Simulation summary

We ran HSE on 2H-aluminum nitride and found that its calculated smallest direct gap is 5.600 eV. In experiments on it, the band gap is 6.2 eV (2H, direct).
We ran r2SCAN0 on ordered In0.5Sc0.5N (Cm) (in the unit cell of InGaN2) and found that its calculated smallest direct gap is 4.091 eV.
We ran GW (G₀W₀@PBE) on cubic barium tin oxide and found that its calculated smallest direct gap is 2.778 eV. In experiments on BaSnO3 (Pm-3m), the smallest direct gap is 3.1 eV (cubic perovskite, single crystal, optical transmission).
When SnGeSSe (Pm) (+0.75% [010]/[100] shear strain) is calculated with GW (G₀W₀@PBEsol), the calculated smallest direct gap is 1.257 eV.
When Pb2CrO5 (C2/m) (under uniaxial strain of +1.6% in the [100] direction, other dimensions fixed) is calculated with HSE, the calculated smallest direct gap is 3.069 eV.
We ran GGA-PBEsol on Be3CdSe2Te2 (Pm) and found that its calculated smallest direct gap is 1.592 eV.
When KYSn2O6 (P4/mmm) is calculated with GGA-PBEsol, the calculated smallest direct gap is 2.326 eV.
When potassium disilicate (K2Si2O5) (I4_1/a) (+2% (110) biaxial strain) is calculated with PBE0@PBE, the calculated smallest direct gap is 6.892 eV.
We ran GGA-PBEsol on MoWO6 (P4/mmm) (+1.5% biaxial strain in the (001) plane, other dimensions held) (remark: doubtful: the gap is so narrow that the bands may be crossed or inverted) and found that its calculated smallest direct gap is 0.148 eV.
We ran HSE06+D3(BJ)+SOC on lanthanum arsenide (LaAs) (P6_3/mmc) (wurtzite input cell) and found that its calculated smallest direct gap is 0.840 eV.
When wurtzite AlAs (P63mc) (+3% biaxial strain in the (0001) plane) is calculated with GGA-PBEsol, the calculated smallest direct gap is 1.055 eV. When unstrained AlAs (zincblende, F-43m) is measured, the smallest direct gap is 3.14 eV (300 K, transmission).
When a sheet of hafnium diselenide (HfSe2) is calculated with rVV10, the calculated smallest direct gap is 1.486 eV.